Calculated properties

crystal, space group, case, theory, remark, result, experimental value
CsRbIn2O2, Cm, -, DSH, -, calculated smallest valence-to-conduction band gap at the same k-point 2.352 eV, -
Mg2CuGaS4, I-42m, -, MS2, -, calculated smallest valence-to-conduction band gap at the same k-point 1.852 eV, -
MgCdSTe, R3m, +2% biaxial strain in the (0001) plane, DD-r2SCANH, -, calculated smallest valence-to-conduction band gap at the same k-point 2.175 eV, -
ZrO2, P42/nmc, +1.5% shear strain between [100] and [001], DFT (PBEsol), -, calculated smallest valence-to-conduction band gap at the same k-point 4.097 eV, "ZrO2 (tetragonal, P42/nmc): smallest direct gap 5.87 eV (film, nanostructure, 5 nm layers in Al2O3 nanolaminate, Al2O3 absorption subtracted, optical transmission and reflection)"
CaBiS2Br, C2/m, -, TASK, -, calculated smallest valence-to-conduction band gap at the same k-point 3.051 eV, -
ZrSn2S4Se2, P3m1, -, r2SCAN+D3(BJ), -, calculated smallest valence-to-conduction band gap at the same k-point 1.546 eV, -
cuprous cyanide, R3m, -, r2SCAN+D3(BJ)-ATM, doubtful: it relaxed to a cell whose proportions differ from the given one's by over 8%, calculated smallest valence-to-conduction band gap at the same k-point 2.611 eV, -
SrLaAgSeTe2, Cmcm, -, TM, -, calculated smallest valence-to-conduction band gap at the same k-point 1.370 eV, -
BeMg3S2Se2, R3m, -, SG4, -, calculated smallest valence-to-conduction band gap at the same k-point 2.600 eV, -
strontium dialuminate, C2/c, +2% uniaxial strain along [010], hybrid DFT (HSE06), -, calculated smallest valence-to-conduction band gap at the same k-point 5.395 eV, "SrAl4O7 (C2/c): optical gap 5.11 eV (powder, doped with 15% Dy3+, combustion synthesis, UV absorption)"
TaNbV2O10, Amm2, -, hybrid DFT (HSE06), -, calculated smallest valence-to-conduction band gap at the same k-point 3.028 eV, -
AgZnAsO4, I-4, -, hybrid DFT (HSE06), -, calculated smallest valence-to-conduction band gap at the same k-point 3.385 eV, -
hexagonal lanthanum(III) oxide, P-3m1, +0.8% biaxial strain in the (10-10) plane, LDA (VWN), -, calculated smallest valence-to-conduction band gap at the same k-point 3.825 eV, "La2O3 (C-form, Ia-3): optical gap 5.6 eV (film, onset of strong absorption, UV absorption edge)"
LiCdCl3, Pm-3m, -, DFT (PBEsol), -, calculated smallest valence-to-conduction band gap at the same k-point 2.682 eV, -
PdP2O6, Pmna, +3% uniaxial strain along [100], hybrid DFT (HSE06), -, calculated smallest valence-to-conduction band gap at the same k-point 3.944 eV; energy difference ΔE with respect to the unstrained lattice 4.778 meV/atom; uniaxial stress (tension positive) 3.735 GPa, -
Sr6Bi3IBr2, C2/m, +4.5% biaxial strain in the (001) plane, hybrid DFT (HSE06), -, calculated smallest valence-to-conduction band gap at the same k-point 1.378 eV; energy difference ΔE with respect to the unstrained lattice 21.43 meV/atom; average in-plane stress (tensile positive) 1.836 GPa, -
gahnite (zinc aluminate), -, "-3% biaxial strain in the (110) plane, other dimensions held", SCAN0, -, calculated smallest valence-to-conduction band gap at the same k-point 7.534 eV, -
HfSi3CGe3, R3m, -, hybrid DFT (HSE06), -, calculated smallest valence-to-conduction band gap at the same k-point 1.681 eV, -
Zn4SSe3, P3m1, "-1.5% biaxial strain in the (0001) plane, other dimensions held", hybrid DFT (HSE06), -, calculated smallest valence-to-conduction band gap at the same k-point 2.523 eV; energy difference ΔE with respect to the unstrained lattice 5.005 meV/atom; average in-plane stress (tensile positive) -2.470 GPa, -
WSSe, P-3m1, -2.4% biaxial strain in the (0001) plane, rev-vdW-DF2, -, calculated smallest valence-to-conduction band gap at the same k-point 1.910 eV, "WSSe (alloy, P63/mmc): optical gap 1.77 eV (1 layer, micro-photoluminescence peak)"
NaBiTe2, R3m, on the lattice of InBiTe2, vdW-DF3-opt2, -, calculated smallest valence-to-conduction band gap at the same k-point 1.237 eV, -
BaCaZnTe3, Cmcm, -, DD-PBE0, -, calculated smallest valence-to-conduction band gap at the same k-point 2.461 eV, -
YSeCl, F-43m, -, evGW@r2SCAN, -, calculated smallest valence-to-conduction band gap at the same k-point 4.299 eV; median photon energy hν for optical transitions 7.592 eV, -
H4PbNCl3, R3, at 8 GPa, hybrid DFT (HSE06), -, calculated smallest valence-to-conduction band gap at the same k-point 2.984 eV, -